Simulation summary

Formula; Space group; experiment; Functional; Mean atomic volume at room temperature (r²SCAN, lattice vibrations included) [A^3/atom]
C15 CaNi₂; Fd3̄m; -; r2SCAN, at 300 K with vibrations; 15.26
chalcopyrite magnesium silicon arsenide; -; -; r2SCAN, at 300 K with vibrations; 23.55
orthorhombic perovskite lanthanum indate; -; volume 13.97 Å³/atom (295 K, diffraction); r2SCAN, at 300 K with vibrations; 14.22
FeB-type hafnium monosilicide; Pnma; volume 16.97 Å³/atom (diffraction); r2SCAN, at 300 K with vibrations; 17.07
Nb₃C; Pmmn; -; r2SCAN, at 300 K with vibrations; 15.39
pyrochlore-type lanthanum zirconate; -; volume 14.35 Å³/atom (diffraction); r2SCAN, at 300 K with vibrations; 14.54
ε1-copper germanide; Pmmn; -; r2SCAN, at 300 K with vibrations; 12.60
Ba₃V₂O₈ (barium orthovanadate); R3̄m; volume 15.79 Å³/atom (diffraction); r2SCAN+rVV10, at 300 K with vibrations; 15.87
TiZn₃Ga₃; R3̄m; -; r2SCAN, at 300 K with vibrations; 16.71
orthorhombic yttrium orthoaluminate; -; YAlO3 (P63/mmc): volume 12.34 Å³/atom (diffraction); r2SCAN, at 300 K with vibrations; 10.29
scheelite-type samarium arsenate; -; -; r2SCAN, at 300 K with vibrations; 12.40